DFT results

Task: estimate the DFT-HSE06 result for BaSr2Ca3 (P4/mmm) (+2% biaxial strain in the (100) plane).
Answer: theoretical band gap 0.00 eV

Task: estimate the DFT-r2SCAN result for SnVS<sub>3</sub>Se (Pm, no. 6).
Answer: density of states within about 0.2 eV of the Fermi level 0.353 states/eV per atom, spin polarisation near the Fermi level 73.47 % and largest spin moment on one atom 1.222 μB

Q: What does DFT-PBEsol give for CaCo<sub>3</sub>V<sub>4</sub>O<sub>12</sub> (Im-3, no. 204) (remark: doubtful)?
A: The volume is 9.4 Å³/atom.

In experiments on unstrained IrSn (P63/mmc), the volume is 19.05 Å³/atom (diffraction).
Task: estimate the DFT (LDA) result for NiAs-type IrSn (P63/mmc) (-0.75% biaxial strain in the (11-20) plane).
Answer: volume 18.9 Å³/atom